Task: estimate the r2SCAN+rVV10 result for MgMo3S4 (P-1, no. 2).
Answer: bulk modulus K 98 GPa

Q: What does r²SCAN give for the (331) face of Ti2Ni (Fd-3m, no. 227)?
A: The surface energy per unit area is 2.2 J/m2.

Task: estimate the r²SCAN result for Ca3C3Cl2 (Cmcm, no. 63).
Answer: G 27 GPa and Young's modulus 71 GPa

Task: estimate the r²SCAN result for Ga(SH)S (Pna21, no. 33).
Answer: theoretical bandgap 3.1 eV

Task: estimate the r²SCAN result for the (111) face of CuGaCr4Se8 (F-43m, no. 216).
Answer: surface energy per unit area 0.7 J/m2

Q: What does r²SCAN give for the (11-23) face of Cu3ScSe3 (R-3, no. 148)?
A: The surface energy per unit area is 0.3 J/m2.

Q: What does r2SCAN+rVV10 give for Ca3PCl3 (Pm-3m)?
A: The average volume per atom is 26 A^3/atom.
Measurements on it find a volume of 26.22 Å³/atom (diffraction).

Q: What does r²SCAN give for YNiP2 (Pnma)?
A: The average volume per atom is 17 A^3/atom.

Q: What does r²SCAN give for the (321) face of MnFe7 (Im-3m, no. 229)?
A: The surface energy per unit area is 2.4 J/m2.

Task: estimate the r2SCAN+rVV10 result for trigonal Se (P3121, no. 152).
Answer: average volume per atom 27 A^3/atom
As measured, Se (P3121) has a volume of 26.10 Å³/atom (diffraction).

Task: estimate the r²SCAN result for Fe4Ni15Si (P4/mmm) (remark: the magnetic order is undecided).
Answer: largest local moment 3.22 μ_B, magnetization 1.20 T, magnitude of the spin polarisation P at the Fermi energy 54 % and energetic preference for ferromagnetism over the lowest-lying alternative ordering 3 meV per magnetic atom

Q: What does the RPA on formation and cohesion (on r2SCAN's orbitals) give for Ba3MgO4 (Amm2, no. 38)?
A: The RPA cohesive energy is 4.72 eV/atom and the formation energy E_f at the RPA level is -2.65 eV/atom.

Task: estimate the r²SCAN result for BaSi (Cmcm, no. 63).
Answer: magnetic moment 0.0 Bohr magnetons per atom

Task: estimate the r2SCAN+U result for Ti2VO6 (P42/mnm, no. 136).
Answer: average volume per atom 10 A^3/atom

Q: What does r2SCAN+U give for Ti2V2O7 (C2/m, no. 12)?
A: The energy lowering from the most stable collinear to a spiral spin structure is 0.0 meV per magnetic atom, the fraction of the spin-twist energy cost canceled by competing exchange interactions is 0.00 %, the spin-spiral turn angle between the closest neighbors that turn, measured from collinear alignment is 0.00 deg and the turn angle per unit length of the magnetic spiral is 0 ° per nm.

Task: estimate the r2SCAN+DMFT at 600 K with a fixed double counting result for BaNiGe (Pnma) (double counting: fixed, bands: r2scan, kelvin: 600).
Answer: proportion of states on the magnetic ions at the poorer edge of the DMFT band gap, defined as 0 if the gap is absent or set by a broad band 0.00 %